How well do first-principles methods describe KEuPdO3 (C2/m)?

### Volume
| source | value | notes |
|---|---|---|
| expt. | 15.13 Å³/atom | 294 K, diffraction |
| SevenNet-0 (machine-learned potential) | 15.99 Å³/atom | calculated |
| r²SCAN | 15.22 Å³/atom | calculated |
| GGA-PBEsol | 14.96 Å³/atom | calculated |